First-principles data

SrSbO₃ (space group C2/m, no. 12) / DFT (LDA) / E_f -2.4 eV atom⁻¹
skippenite (Bi₂Se₂Te), [0001] axis strained by +3.6%, remaining dimensions unchanged / HSE06+D3 / calculated direct gap E_g,dir 1.592 eV / median photon energy hν for optical transitions 3.098 eV / ΔE vs. the undeformed cell 2.686 meV atom⁻¹ / σ (uniaxial, tension positive) 0.582 GPa [expt.: unstrained Bi2Se2Te (alloy, R-3m): band gap = 0.25 eV (ARPES at 10-80 K)]
BaBiSe2F (space group P4/nmm) / DFT-r2SCAN / E_f -2.0 eV atom⁻¹
Ni₆FeCo₅ (space group Immm, no. 71) / DFT-PBEsol / E_f 0.1 eV atom⁻¹
Sn₂SbTeSe₃ (space group C2, no. 5) / vdW-DF-C09 (remark: doubtful: it includes the strain energy of another functional's geometry) / E_f -0.3 eV atom⁻¹
In₅As₂Sb₃ (space group Imm2, no. 44) / rMS-RPBEl / E_f -0.2 eV atom⁻¹
TlAgMnSnI6 (space group R3) / DFT-PBEsol / m_e* 1.31 m_0
Sc₂PtCu₂ (space group I4/mmm, no. 139) / r2SCAN+SOC (remark: doubtful: it includes the strain energy of another functional's geometry) / E_f -0.7 eV atom⁻¹
C₁₂H₁₄N₄O₂ (space group P2₁/c, no. 14), pressure: 6 GPa / HSE06+D3 / calculated direct gap E_g,dir 4.182 eV
Sr₃WO₆ (space group C2/m, no. 12), +2% biaxial strain parallel to (010) / DFT-r2SCAN / reciprocal of the direction-averaged inverse hole effective mass 2.367 m_0 / ΔE vs. the undeformed cell 7.449 meV atom⁻¹ / mean biaxial stress (tension positive) 4.042 GPa
La3Ru2Ge3 (space group C2/m), -1% biaxial strain in the (010) plane / DFT-r2SCAN / a 16.15 angstrom / b-axis lattice constant 4.515 angstrom / lattice parameter c 5.202 angstrom / mass per unit volume 7.470 g cm⁻³ / mean NN distance 2.710 angstrom / smallest first-neighbour distance of germanium 2.441 angstrom
Li8Ag (space group I4/mmm) / PET-OMAD-S (machine-learned potential) / lowest ω_opt(Γ) (< 0 if imaginary) 123.3 cm-1
Mg2ZrTiO6 (space group R3), -1.2% biaxial strain in the (11-20) plane / DFT-PBEsol / calculated direct gap E_g,dir 3.619 eV
MgGeO₃ (space group Pbca, no. 61), -0.75% biaxial strain parallel to (001) / DFT-r2SCAN / volume 11 Å³ per atom [expt.: unstrained MgGeO3 (C2/c): volume = 10.88 Å³/atom (293 K, diffraction)]
Ca₂CrO₄ (space group I4/mmm, no. 139), ferromagnetic (110) sheets with alternating magnetization / DFT-PBEsol / magnetic moment 0.0 μB per atom
Mg₄CuO₅ (space group Immm, no. 71) / DFT-r2SCAN / volume 9 Å³ per atom
Ba2ScTaO6 (space group P4/mmm), -1% uniaxial strain along [001] / PET-OMat-S (machine-learned potential) / volume 14 Å³ per atom
Ga₂B₂N₃Sb (space group R3m, no. 160) / PET-OMAD-S (machine-learned potential) / elastic tensor component C11 -623.0 GPa / elastic tensor component C12 981.9 GPa / elastic tensor component C13 74.42 GPa / elastic tensor component C33 313.2 GPa / elastic tensor component C44 -1.73 GPa
LaRuMnSi2 (space group C2) / DFT-PBEsol / near-Fermi-level density of states (DOS, window half-width ≈ 0.4 eV) 0.678 states/eV per atom / electron spin polarization in an energy window around E_F -24.54 % / max. atomic spin moment m_s 2.068 μB / total-energy difference E − E(ordered I-4m2) 13.84 meV atom⁻¹
PtRhNiAl₃ (space group Cmmm, no. 65) / DFT-HSE06 (remark: doubtful: it includes the strain energy of another functional's geometry) / total-energy difference E − E(ordered I4/mmm) 5.983 meV atom⁻¹
Ti₅WNi₄ (space group P4/mmm, no. 123) / MACE-MPA-0 (machine-learned potential) / polycrystalline shear modulus in the Voigt-Reuss-Hill approximation 36.88 GPa / E_VRH 102.0 GPa / elastic tensor component C11 191.1 GPa / elastic tensor component C12 146.7 GPa / elastic tensor component C13 120.4 GPa / elastic tensor component C33 160.2 GPa
LaPtPb₂Si (space group I4mm, no. 107), +2.4% [110] uniaxial strain / optB88-vdW / volume 26 Å³ per atom
MnCo₇ (space group Fm-3m, no. 225) / SevenNet-l3i5 (machine-learned potential) / volume 10 Å³ per atom
YbCu₂ (space group Fd-3m, no. 227) / DFT-PBEsol (remark: without LO-TO splitting) / highest optical phonon frequency at Γ 245 cm-1
RhSn2 (space group Pnma) / MACE-MPA-0 (machine-learned potential) / Debye temperature from elastic wave velocities 211.8 K
Ti₄Pd₄Cu₄Ga₂AlIn (space group I-42m, no. 121) / PET-OMAD-S (machine-learned potential) (remark: without LO-TO splitting) / highest optical phonon frequency at Γ 313 cm-1
InF₃ (space group R-3c, no. 167), -1% biaxial strain parallel to (0001) / DFT-PBEsol / reciprocal of the direction-averaged inverse hole effective mass 2.892 m_0
TiVGe (space group P-62m, no. 189) / PET-OMat-S (machine-learned potential) / bulk modulus K 151 GPa
Rh₃Tl₄ (space group R-3m, no. 166) / DFT (LDA) / calculated band-gap energy 0.0 eV
Pd₃Se₄ (space group C2/m, no. 12) / HSE12s / near-Fermi-level density of states (DOS, window half-width ≈ 0.2 eV) 0.352 states/eV per atom
CoPtNi₂Al₄ (space group P4mm, no. 99) / DFT-HSE06 / magnetic moment 0.2 μB per atom
CrCo₄Ga₃ (space group P4/mmm, no. 123) / HISS / near-Fermi-level density of states (DOS, window half-width ≈ 0.2 eV) 0.353 states/eV per atom / electron spin polarization in an energy window around E_F -36.91 % / max. atomic spin moment m_s 2.437 μB